Simulation summary

compound, symmetry, system, functional, result, experiment
CoPtMn₂, I4̄m2, -, PET-OMat-S (machine-learned potential), elastic stiffness c44 90.44 GPa; Voigt-Reuss-Hill Poisson ratio ν_VRH 0.291, -
Zr4AuAsO2, P-6m2, -, MACE-MPA-0 (machine-learned potential), elastic stiffness c44 71.99 GPa; Voigt-Reuss-Hill Poisson ratio ν_VRH 0.371; longitudinal sound velocity vl (polycrystalline) 5.189 km s⁻¹; vt (polycrystal) 2.351 km s⁻¹; Debye temperature ΘD from the average sound velocity 308.1 K, -
CaZnSb₂, I4/mmm, -, DFT-r2SCAN, elastic stiffness c44 16.27 GPa; Voigt-Reuss-Hill Poisson ratio ν_VRH 0.266; longitudinal sound velocity vl (polycrystalline) 3.712 km s⁻¹; vt (polycrystal) 2.095 km s⁻¹; Debye temperature ΘD from the average sound velocity 234.7 K, -
Pt₃CuSn₆, R3̄m, -, PET-OMat-S (machine-learned potential), elastic stiffness c44 27.49 GPa; Voigt-Reuss-Hill Poisson ratio ν_VRH 0.371; longitudinal sound velocity vl (polycrystalline) 3.436 km s⁻¹; vt (polycrystal) 1.555 km s⁻¹; Debye temperature ΘD from the average sound velocity 186.0 K, -
LiCd₂GaS₄, I4̄, on the lattice of LiCd2GaSe4, MACE-MPA-0 (machine-learned potential), elastic stiffness c44 23.55 GPa; Voigt-Reuss-Hill Poisson ratio ν_VRH 0.174; longitudinal sound velocity vl (polycrystalline) 3.721 km s⁻¹; vt (polycrystal) 2.337 km s⁻¹; Debye temperature ΘD from the average sound velocity 255.6 K, -
Eu₂STe, P4/mmm, -, MACE-MPA-0 (machine-learned potential), elastic stiffness c44 19.24 GPa; Voigt-Reuss-Hill Poisson ratio ν_VRH 0.237; longitudinal sound velocity vl (polycrystalline) 3.504 km s⁻¹; vt (polycrystal) 2.058 km s⁻¹; Debye temperature ΘD from the average sound velocity 217.4 K, -
Rh, Fm-3m, -, DFT-PBEsol, elastic stiffness c44 211.6 GPa; Voigt-Reuss-Hill Poisson ratio ν_VRH 0.254; longitudinal sound velocity vl (polycrystalline) 6.462 km s⁻¹; vt (polycrystal) 3.709 km s⁻¹; Debye temperature ΘD from the average sound velocity 515.1 K, "C44 184 GPa (single crystal), Poisson's ratio 0.26 (fcc, 293 K), longitudinal speed of sound 6190 m/s, transverse speed of sound 3470 m/s, Debye temperature 480 K (compiled low-temperature limit)"
Sc₂CrNi₉, P4/mmm, -, PET-OMat-S (machine-learned potential), elastic stiffness c44 100.4 GPa; Voigt-Reuss-Hill Poisson ratio ν_VRH 0.285; longitudinal sound velocity vl (polycrystalline) 5.844 km s⁻¹; vt (polycrystal) 3.203 km s⁻¹; Debye temperature ΘD from the average sound velocity 463.3 K, -